First-principles data

crystal & space group & system & theory & remark & result & lab value \\
\hline
NbTa₂LiO₈ & Cm & - & PBEsol & doubtful & effective mass of electrons 2.45 m₀ & - \\
PtPd₃Nb₂Ti₆ & I4mm & - & PBEsol+DMFT & - & largest lasting magnetic moment of any d shell in the paramagnetic regime 0.322 μ_B; largest instantaneous d-electron local moment 1.766 μ_B; quasiparticle mass enhancement 1.213 & - \\
MoSnO₄ & I4₁md & - & PBEsol+SOC & not the ground state & calculated E_g 0.00 eV & - \\
Al₇P₄As₂Sb & R3m & on the lattice of Ga7P4As2Sb & r2SCAN & - & calculated E_g 0.31 eV & - \\
ScInN2 & R-3m & - & HSEsol & - & calculated E_g 2.08 eV & - \\
Ca2AuAs & R3m & - & MACE-MPA-0 (machine-learned potential) & - & elastic constant C44 10.25 GPa; Voigt-Reuss-Hill Poisson ratio ν_VRH 0.332; longitudinal sound velocity v_l (polycrystalline) 3.194 km/s; polycrystalline transverse sound velocity 1.603 km/s; Debye temperature Θ_D from the average sound velocity 174.9 K & - \\
TiCoSi & P-62m & - & HSE06 & doubtful: the average over energy may be far from the value at the Fermi level itself, and can even change the other way & near-Fermi-level density of states (DOS, window half-width ≈ 0.2 eV) 0.363 states/eV per atom & - \\
Ta3Sn & Pm-3n & -1.5% uniaxial strain along [111] & PBEsol & - & average volume per atom 18.2 Å^3/atom & unstrained Ta3Sn (Pm-3n): volume 18.36 Å³/atom (diffraction) \\
GdSiO & C2/m & -1% uniaxial strain along [11-20] & r2SCANh & - & average volume per atom 17.7 Å^3/atom & - \\
Sn₂K₂PSb & P3m1 & - & HSE06 & - & average volume per atom 33.2 Å^3/atom & - \\
NiV & P2₁/m & +0.8% uniaxial strain along [010] & PBEsol & - & average volume per atom 11.5 Å^3/atom & - \\
Cu₂BeCl₄ & I-42m & - & GFN1-xTB (tight binding) & - & bulk modulus 34 GPa & - \\
Mn₄Mg₄Si₃Ge & I4mm & - & PET-OMat-S (machine-learned potential) & not the ground state; without LO-TO splitting & highest Γ-point phonon frequency 358 1/cm & - \\
Au2HgSnS3Te & Cm & - & BEEF-vdW & - & average volume per atom 29.2 Å^3/atom & - \\
HgMgSe₂ & Pmn2₁ & - & PET-OMAD-S (machine-learned potential) & without LO-TO splitting & highest Γ-point phonon frequency 252 1/cm & - \\
Ni₂ZrMg & Fm-3m & - & r2SCAN & - & near-Fermi-level density of states (DOS, window half-width ≈ 0.2 eV) 0.688 states/eV per atom; mean Fermi speed 4.850 10⁵ m/s & - \\